{"compound": "MgTa2B6", "space_group": "R-3m", "method": "r2SCAN", "compression modulus [GPa]": 267}
{"compound": "Hf4WC4N", "space_group": "I4/m", "method": "r2SCAN+rVV10", "compression modulus [GPa]": 281}
{"compound": "LaNiSi", "space_group": "P213", "system": "(201) slab, spin-unpolarized", "method": "r2SCAN", "work function [eV]": 3.33}
{"compound": "Mg3Si2Se6", "space_group": "P-31c", "method": "r2SCAN+rVV10", "calculated density [g/cc]": 4.01, "decomposition energy (negative if stable) [meV per atom]": 3, "atomisation energy per atom [eV per atom]": 3.88}
{"compound": "Li2Mo2O7", "space_group": "P-1", "method": "r2SCAN+rVV10", "cell volume per atom [Å^3/atom]": 12.6}
{"compound": "Ba2Ag5Ga3", "space_group": "P-4m2", "system": "(112) slab", "method": "r2SCAN", "energy of adsorption of COOH (r²SCAN meta-GGA) [eV]": -1.58, "energy of adsorption of HCOO (r²SCAN meta-GGA) [eV]": -2.57, "E_ads(COOH) − E_ads(HCOO) (r2SCAN) [eV]": 0.99}
{"compound": "Ag23InBAs7S32", "space_group": "Cm", "method": "r2SCANh", "magnetic moment [μB per atom]": 0.00}
{"compound": "GaAlS3", "space_group": "Pnma", "method": "r2SCAN+rVV10", "calculated density [g/cc]": 3.12, "decomposition energy (negative if stable) [meV per atom]": -3, "atomisation energy per atom [eV per atom]": 4.24}
{"compound": "CaYAlHfO6", "space_group": "P-1", "method": "r2SCAN", "calculated density [g/cc]": 6.26, "decomposition energy (negative if stable) [meV per atom]": 40, "atomisation energy per atom [eV per atom]": 6.93}
{"compound": "Sr2CuVO6", "space_group": "Fm-3m", "method": "r2SCAN", "calculated smallest valence-to-conduction band separation at the same k-point [eV]": 0.85}
{"compound": "Y4C5", "space_group": "Pbam", "system": "(110) slab", "method": "r2SCAN+rVV10", "work function [eV]": 3.64}
{"compound": "Ni2Al5Ge", "space_group": "P21/m", "method": "r2SCAN", "calculated density [g/cc]": 4.68, "decomposition energy (negative if stable) [meV per atom]": 71, "atomisation energy per atom [eV per atom]": 4.23, "DOS at EF [per eV per atom]": 0.24}
{"compound": "CsKLa2Th2Ti2O12", "space_group": "Pmma", "system": "(001) slab", "method": "r2SCAN", "IP [eV]": 2.63}
{"compound": "Ca2Au2O7", "space_group": "Fd-3m", "method": "r2SCAN", "calculated band-gap energy [eV]": 0.20}
{"compound": "Ca2Rh6B", "space_group": "Fm-3m", "method": "PBEsol", "magnetic moment [μB per atom]": 0.00}
{"compound": "Al2Ge5O13", "space_group": "C2/c", "method": "r2SCAN+rVV10", "calculated density [g/cc]": 5.75, "decomposition energy (negative if stable) [meV per atom]": 26, "atomisation energy per atom [eV per atom]": 5.49}
{"compound": "Tl2BaO2", "space_group": "R-3m", "method": "a search for hops corrected in HSE06 (with a learned potential, which alone relaxed some or all structures)", "activation energy for oxygen migration by the vacancy mechanism along the most favourable path, calculated with HSE06 [eV]": 0.50}
{"compound": "La2Os", "space_group": "Pnma", "method": "r2SCAN", "cell volume per atom [Å^3/atom]": 27.7}
{"compound": "CaGaN", "space_group": "P4/nmm", "system": "(110) surface", "method": "r2SCAN", "surface energy [J m-2]": 0.63}
{"compound": "Ag2Ga2Te3S", "space_group": "C2", "method": "r2SCAN+rVV10", "ΔEf [eV per atom]": -0.36}
{"compound": "lithiated spinel LiVO2", "method": "r2SCAN", "compression modulus [GPa]": 144}
{"compound": "GeSe", "space_group": "Cmcm", "measured": "GeSe (Pnma): band gap 1.0 eV (single crystal, optical absorption)", "method": "HSE06", "calculated band-gap energy [eV]": 0.79}
{"compound": "infinite-layer SrCuO2", "method": "r2SCAN+U", "magnetic moment [μB per atom]": 0.00}
{"compound": "Ag2Hg2SiSe3S2", "space_group": "Cc", "method": "G₀W₀@r2SCAN (with r2SCAN's spin-orbit coupling added)", "calculated minimum direct band gap (G0W0+SOC) [eV]": 1.05, "lowest direct bandgap relative to the fundamental bandgap (one-shot GW with spin-orbit interaction) [eV]": 0.00}